## CuAu₂Sc₃ (110) [P4/mmm], 9.4 Å film
HSE12s results
D(E) averaged from about 0.2 eV below to about 0.2 eV above EF: 0.680 states/eV per atom

## CsBH₄ (001) [F4̄3m], 7.2 Å film
HISS results
VBM depth below vacuum: 7.8 eV

## V₂Ba₂O₇ (110) [C2/m], 18.5 Å film
HSE06 results
theoretical band-gap energy: 5.1 eV
observed: bulk V2Ba2O7 (P-1): band gap 3.09 eV (powder, UV-visible absorption edge)

## GaNi₂Zr₂Sb (110) [I4̄2d], 4.2 Å film
r2SCAN results
VBM depth below vacuum: 3.8 eV

## In₄PAs₃ (100) [Pmn2₁], 4.3 Å film
HSE06 results
theoretical band-gap energy: 2.3 eV

## ZnRh₂La₂ (001) [C2/c], 3.8 Å film
HSE06 results
D(E) averaged from about 0.2 eV below to about 0.2 eV above EF: 0.510 states/eV per atom

## kotulskite (PdTe), (112̄0) facet, 12.5 Å film
vdW-DF3-opt1 results
theoretical band-gap energy: 0.0 eV
observed: bulk PdTe (P63/mmc): band gap 0 eV (a metal, no gap)

## SbP [P1̄], freestanding sheet, 1 layer
HISS+SOC results
D(E) averaged from about 0.2 eV below to about 0.2 eV above EF: 0.099 states/eV per atom

## ScCaSe₂ (100) [P4/nmm], 6.0 Å film
r2SCAN results
E_vac − EF: 2.9 eV

## Ga₄Au₃PdY₂ [P4̄m2], neutral V_Ga (site 3 of 3), 30-atom cell, from the pure elements
r²SCAN+rVV10 results
ΔEf: 1.5 eV

## Ti2Pd5 [C2/c], (001) surface, 7.1 Å film
r2SCAN results
mean nearest-neighbor separation: 2.478 Å
geometric slab thickness excluding atomic radii: 5.988 Å
minimum distance between any two atoms: 2.394 Å

## baddeleyite (ZrO₂), Au_Zr, 1 in 8
PBEsol results
substitution energy: 12.2 eV

## Y₄SiPTeSe [P2/m]
r2SCAN results
bulk modulus B: 74 GPa

## GaZnNi₂Sc₄ [R3̄m], Pt_Ni, 1 in 8
r²SCAN+rVV10 results
substitution energy: -1.8 eV

## beta-TaNO [P21/c], Y substituting for Ta, 1 in 8
HSE06 results
theoretical largest spacing between adjacent energy levels near the Fermi level: 2.667 eV
theoretical energy of the lowest unoccupied state relative to the highest occupied state: 2.667 eV
observed: undoped TaNO (P21/c): band gap 2.4 eV (powder, diffuse reflectance)

## ZnMgSr₂ (110) [P4/mmm], 13.7 Å film
r2SCAN results
D(E) averaged from about 0.2 eV below to about 0.2 eV above EF: 0.827 states/eV per atom

## Sn₄InPd₃La₂ [P4̄m2], neutral V_Pd (5-fold site), 30-atom cell
r2SCAN results
avg. 1NN radial relaxation around the defect (+ outward, − inward): -0.343 Å
maximum host-atom displacement: 1.347 Å

## Nb₂BAs (112̄0) [P6₃/mmc], 6.7 Å film
PBEsol results
E_surf: 2.9 J/m²

## ZnAgTi₄, (110)-cut slab, about 8 Å thick
PBEsol results
remark: doubtful: the cells may be in different spin or electronic states, so their differences needn't come from the stated change
E_vac − EF: 4.2 eV

## Ba₂CdAsBi (100) [Cmc2₁], 4.7 Å film
PBEsol results
E_surf: 0.6 J/m²

## GaZn₂Y (101̄0) [P6₃/mmc], 11.1 Å film
r²SCAN-L results
remark: doubtful: it includes the strain energy of another functional's geometry
E_surf: 1.3 J/m²

## B₇N₅P₂ [R3m], Si_B (site 5 of 7), 3.57% Si
LDA results
D(E) averaged from about 0.4 eV below to about 0.4 eV above EF: 0.099 states/eV per atom

## RhNb (101) [P4/mmm], 9.1 Å film
PBEsol results
E_vac − EF: 4.7 eV

## zircon-type VScO₄ (110), 12.0 Å film
vdW-DF3-opt2 results
VBM depth below vacuum: 8.0 eV